Computed values

Pd₂Ge (palladium germanide) [P4/nmm] by r²SCAN -> computed bandgap energy 0.0 eV
S₃SeSn₄ [Pmmm] by r²SCAN -> computed bandgap energy 0.0 eV; vs observed: SnS0.75Se0.25 (alloy, orthorhombic, Pnma): smallest direct gap = 1.2 eV (film, UV-Vis transmission)
RhAs (rhodium arsenide) [P6₃/mmc], in the RhSb lattice by HSE06 -> computed bandgap energy 0.0 eV; vs observed: unstrained RhAs (B31, Pnma): band gap = 0 eV (a metal, no gap)
Al2Ga2N2AsSb [Pmm2] by HSE06 -> computed bandgap energy 0.0 eV
Au-Li-Ag compound Au₆LiAg [Cmmm] by HSE03+SOC -> computed bandgap energy 0.0 eV
WO3 [Pbcm] by HSE06 -> computed bandgap energy 2.7 eV; vs observed: WO3 (monoclinic, P21/c): band gap = 2.8 eV
CuInSnTe4 [I-4] by evGW@r²SCAN -> computed bandgap energy 1.2 eV
BaCu₂GeS₃Se [P1] by HSE06 -> computed bandgap energy 1.9 eV
Ta-W-Mo compound Ta₃WMo₂ [P4/mmm] by HSE06 -> computed bandgap energy 0.0 eV
MgZn₄S₅ (magnesium zinc sulfide) [R3m] by PBEsol -> computed bandgap energy 2.2 eV
CaI₂ (calcium iodide) [R3̄m] by HSE06+D3(BJ) -> computed bandgap energy 4.5 eV; vs observed: CaI2 (P-3m1): band gap = 6.0 eV
Ba₂SSeTe₂ [P1] by r²SCAN -> computed bandgap energy 0.7 eV
Ba-Ca-Au-Ag compound BaCaAu₂Ag₂ [P3̄m1], at 4 GPa by LDA (VWN) -> computed bandgap energy 0.0 eV
Mo₃NbS₂Se₆ [P3m1] by MS-PBEl -> computed bandgap energy 0.0 eV
K₂UO₄ (potassium uranium oxide) [I4/mmm] by HISS+SOC -> computed bandgap energy 4.2 eV
V-Cr-Pt compound VCrPt₄ [Pmmm], -1.5% axial strain in the [010] direction by HSE06 -> computed bandgap energy 0.0 eV
Ga₃AlAs₄ (gallium aluminum arsenide) [Amm2] by HSE06 -> computed bandgap energy 1.6 eV; vs observed: Ga0.75Al0.25As (alloy, F-43m): band gap = 1.81 eV (film, 300 K, direct, reflectivity)
CsOsF₆ (cesium osmium fluoride) [R3̄m] by r²SCAN+D3(BJ) -> computed bandgap energy 2.1 eV
LaTaO₄ (lanthanum tantalum oxide) [P2/c] by WC -> computed bandgap energy 3.8 eV
C₅Mo₂Si₂Ti [P3m1] by HSE06 -> computed bandgap energy 0.0 eV
KLaSn₂O₆ (potassium lanthanum tin oxide) [Imm2] by HSE06 -> computed bandgap energy 3.4 eV
Ni-Ir-Co compound NiIr₃Co₄ [C222] by HISS -> computed bandgap energy 0.0 eV
CdSeTe₅Zn₅ [Cm] by evGW0@r²SCAN -> computed bandgap energy 1.9 eV
Cu₂CdSnTe₄ (copper cadmium tin telluride) [I4̄2m], -0.8% axial strain in the [001] direction by revPBE0 -> computed bandgap energy 1.4 eV